| Formula | Space group | System | Theory | Remark | net magnetization [μB/atom] | experimental value |
|---|---|---|---|---|---|---|
| HfVMnSi2 | C2/m | - | DFT-r2SCAN | - | 0.31 | - |
| NdRh2Ge2 | I4/mmm | - | DFT-r2SCAN | - | 0.66 | saturation moment per atom 0.518 μB (in a saturating field, 4.2 K, extraction magnetometry) |
| PrCd2 | - | (10-10) film, about 9 Å thick, with Pb for the outermost Cd | DFT (LDA) | - | 0.83 | - |
| KMnTe2(100) surface | I-4m2 | 10.7-Å-thick slab | DFT (LDA) | - | 0.93 | - |
| GdRu2B2(010) surface | Fddd | 8.9-Å-thick slab | DFT-PBEsol | - | 1.40 | - |
| LiYbO2 | - | slab cut parallel to the (001) plane, around 7 angstroms thick, outermost ytterbium swapped out for erbium | DFT-PBEsol | doubtful | 0.58 | - |
| IrCo8(001) surface | I4/mmm | 7.0-Å-thick slab | DFT-r2SCAN | - | 1.82 | - |
| Fe5CoNi4 | P4/m | (110) surface, 7.9 Å film | DFT-r2SCAN | - | 1.99 | - |
| Zr3Ti2Zn | - | slab cut parallel to the (110) plane, around 9 angstroms thick, outermost titanium swapped out for hafnium | DFT-HSE06 | - | 0.29 | - |
| KCoCl3 | P63/mmc | - | SCAN+rVV10 | - | 0.60 | - |
| NpAsS(100) surface | P4/nmm | 3.8-Å-thick slab | DFT-HSE06 | - | 1.33 | - |
| TiVCoAl(110) surface | F-43m | 8.4-Å-thick slab | DFT-PBEsol | - | 0.69 | - |
| HfVS2Se2 | - | two-dimensional structure | HSE03 | - | 0.20 | - |
| GdPt2Ge2(100) surface | P4/nmm | 4.3-Å-thick slab | DFT-HSE06 | - | 1.41 | - |
| GdNbO4(110) surface | C2/c | 9.6-Å-thick slab | DFT-PBEsol | - | 1.17 | - |
| FeAuZn | P4/nmm | - | r2SCAN+rVV10 | - | 0.88 | - |
| IrCo(001) surface | I41/amd | 7.4-Å-thick slab | HISS | - | 1.33 | - |
| MgMn2Rh3(101) surface | P4/mmm | 11.4-Å-thick slab | DFT (LDA) | - | 1.32 | - |
| YFeIrSi2 | I-4m2 | (100) surface, 4.0 Å film | r2SCAN+SOC | - | 0.56 | - |
| Re4FeSi3 | I4/mcm | - | DFT-PBEsol | - | 0.12 | - |
| Fe7Si(100) surface | I4/mmm | 7.9-Å-thick slab | DFT-PBEsol | - | 1.88 | - |
| Co7Ga3(100) surface | C2/m | 11.3-Å-thick slab | optPBE-vdW | doubtful: the cells may differ in a second way, such as a distortion that only some of them made, so their differences needn't come from the stated change | 0.78 | - |
| V2Fe3Si(10-10) surface | P63/mmc | 12.0-Å-thick slab | vdW-DF2 | doubtful | 0.63 | - |
| MnFeAs(110) surface | F-43m | 3.8-Å-thick slab | DFT-PBEsol | doubtful | 0.66 | - |
| Y3Fe2B2N3(100) surface | I4/mmm | 3.4-Å-thick slab | DFT (LDA) | - | 0.38 | - |
| Co2AlSi(110) surface | Fm-3m | 5.9-Å-thick slab | BEEF-vdW | - | 0.01 | - |
| FePt5(10-10) surface | P-62m | 12.4-Å-thick slab | DFT-PBEsol | - | 0.78 | - |
| MnCo4Al5 | P4/mmm | (110) surface, 4.0 Å film | DFT-PBEsol | - | 0.42 | - |
| Cs2AgFeCl6(110) surface | Fm-3m | 14.3-Å-thick slab | AM05 | not the ground state; doubtful: the smearing may have much effect on the result | 0.50 | - |
| NbV2S6 | P-31m | - | TM | - | 0.28 | - |
| Rb2Co2NiS4 | Fmmm | - | DFT-PBEsol | - | 0.22 | - |
| Mn3P | - | slab cut parallel to the (001) plane, around 9 angstroms thick, outermost manganese swapped out for iron | DFT-PBEsol | doubtful | 0.89 | - |